First-principles data

formula & space group & case & method & remark & result & experimental value \\
\hline
Fe2InP & P21 & - & LAK & - & density of states within about 0.2 eV of the Fermi level 0.398 states/eV per atom; spin polarisation near the Fermi level -15.45 %; largest spin moment on one atom 2.447 μB & - \\
CoNiGeSi & Pmm2 & +2.4% biaxial strain in the (010) plane & WC & - & density of states within about 0.2 eV of the Fermi level 0.596 states/eV per atom; mean Fermi velocity 2.811 10⁵ m/s & - \\
PtNiGeSi & No. 31 & in the PtPdGeSi lattice & LDA & - & density of states within about 0.2 eV of the Fermi level 0.300 states/eV per atom & - \\
LiFeNbO4 & Imma & +2.4% uniaxial strain along [100] & LDA & - & volume 11 Å³/atom & - \\
TiSi & Cmmm & - & PBE & - & density of states within about 0.2 eV of the Fermi level 0.564 states/eV per atom & - \\
Sn$_{2}$SO$_{5}$ & No. 12 & - & r2SCAN & doubtful: the result may have an error that comes from the set-up or the analysis & mean distance from the Sn site to its first shell of neighbours 2.392 Å & - \\
KNaNiF$_{4}$ & No. 107 & - & r2SCAN & - & net magnetic moment 0.0 μB/atom & - \\
ordered Hf$_{0.5}$Zr$_{0.25}$Ti$_{0.25}$N & No. 160 & +1% axial strain in the [11$\bar{2}$0] direction & PBEsol & - & density of states within about 0.2 eV of the Fermi level 0.316 states/eV per atom; energy relative to the unstrained cell 1.244 meV/atom; uniaxial stress, positive in tension 3.727 GPa & - \\
NiS & No. 225 & - & MACE-MPA-0 (machine-learned potential) & - & energy relative to the P-3m1 structure 66.98 meV/atom & - \\
YSb & No. 216 & - & r2SCAN & - & bulk modulus 40 GPa & YSb (NaCl type, Fm-3m): bulk modulus = 66 GPa \\
scheelite-type NaReO$_{4}$ & - & - & PBEsol & - & density 5.424 g/cm³; mean distance to the nearest neighbour 1.875 Å; lattice constant a 5.382 Å; lattice constant c 11.55 Å; mean distance from the Na site to its 8 nearest neighbours 2.562 Å & density = 5.39 g/cm³ (298 K), a = 5.36, c = 11.72 Å (scheelite type) \\
CaY$_{2}$CrO$_{6}$ & No. 148 & at 12 gigapascals & LAK & - & density of states within about 0.2 eV of the Fermi level 0.494 states/eV per atom; spin polarisation near the Fermi level 100 %; largest spin moment on one atom 2.090 μB & - \\
ordered W$_{0.5}$Mo$_{0.5}$S$_{0.5}$Te$_{1.5}$ & No. 156 & +1% axial strain in the [1$\bar{1}$00] direction & rVV10 & - & mean transverse strain -0.193 % & - \\
CoBr$_{2}$ & - & freestanding sheet, uniaxial strain ε$_{xx}$ = +2.4%, x ∥ shortest lattice vector & revPBE & - & electron affinity 5.5 eV & - \\
HfVSe$_{2}$Te$_{2}$ & - & freestanding sheet, uniaxial strain ε$_{xx}$ = +1%, x ∥ shortest lattice vector & PBE & doubtful & work function 5.2 eV & - \\
ordered In$_{0.2}$Al$_{0.8}$Sb & No. 160 & at 1 gigapascals & PBEsol & - & hole mass (harmonic mean over directions) 0.170 m_e & - \\
CuPt-ordered In2PAs & R3m & - & PBE & - & volume 28 Å³/atom & - \\
Chevrel-phase LiMo6Se8 & R-3 & -4.5% biaxial strain in the (0001) plane, other dimensions held & PBEsol & - & density of states within about 0.4 eV of the Fermi level 0.485 states/eV per atom; energy relative to the unstrained cell 37.23 meV/atom; mean in-plane stress, positive in tension -7.709 GPa & - \\
ordered Ga$_{0.25}$Al$_{0.75}$Sb$_{0.5}$As$_{0.5}$ & No. 6 & -1% axial strain in the [010] direction & PET-OMat-S (machine-learned potential) & - & volume 27 Å³/atom & - \\
CdSe & No. 216 & in the CdS lattice & optB88-vdW & - & Poisson's ratio (Hill average) 0.464 & unstrained CdSe (P63mc): Poisson's ratio = 0.37 \\
tetragonal GeO$_{2}$ & - & -1% axial strain in the [001] direction & rigid-ion Morse (force field) & without LO-TO splitting & highest zone-center phonon frequency 978 cm-1 & unstrained GeO2 (rutile-type, P42/mnm): highest zone-centre phonon = 873 cm⁻¹ (300 K, micro-Raman spectroscopy) \\
ordered Sn$_{0.25}$Ge$_{0.25}$Si$_{0.5}$O$_{2}$ & No. 10 & biaxial ε$_{∥}$ = -0.75%, (001) plane & PBEsol & - & lattice constant a 4.363 Å; lattice constant b 2.853 Å; lattice constant c 8.919 Å; density 5.618 g/cm³; mean distance to the nearest neighbour 1.826 Å; shortest distance from Ge to its first shell of neighbours 1.884 Å & - \\
Pb7SSe3Te3 & Cm & - & r2SCAN & - & volume 32 Å³/atom & - \\
GaAlAsBi & R3m & +1% biaxial strain in the (11-20) plane & LDA & - & volume 27 Å³/atom & - \\
PbHgSeTe & No. 156 & - & PBEsol & - & formation energy -0.1 eV/atom & - \\
BaMnSb$_{2}$ & No. 139 & at 4 gigapascals & r2SCAN & - & change in volume -8.130 % & - \\
Ba2AlTaO6 & Fm-3m & - & PBE & - & volume 13 Å³/atom & - \\
ordered BaZr$_{0.5}$Ti$_{0.5}$O$_{3}$ & No. 123 & at 8 gigapascals & PW91 & - & computed band gap 2.4 eV & BaZr0.5Ti0.5O3 (alloy, Pm-3m) at ambient pressure: band gap = 3.3 eV (diffuse reflectance) \\
Zr$_{8}$C$_{3}$N$_{5}$ & No. 12 & C2/m configuration, 29% heteroatomic pairs & PBEsol & - & volume 12 Å³/atom & - \\
W$_{2}$MoSi$_{6}$ & No. 12 & +1.5% axial strain in the [100] direction & PBEsol & - & density of states within about 0.2 eV of the Fermi level 0.096 states/eV per atom; energy relative to the unstrained cell 4.511 meV/atom; uniaxial stress, positive in tension 7.204 GPa & - \\
Na$_{9}$Sn$_{4}$ & No. 63 & - & PBE & - & longest distance from Sn to its first shell of neighbours 3.359 Å & - \\
ordered In$_{0.25}$Ga$_{0.75}$N & No. 186 & +1.12% shear deformation between [1$\bar{1}$00] and [0001] & PBE0@PBE & - & computed band gap 2.9 eV & In0.25Ga0.75N (alloy, P63mc): band gap = 2.55 eV (film, 105 nm, 295 K, optical transmission) \\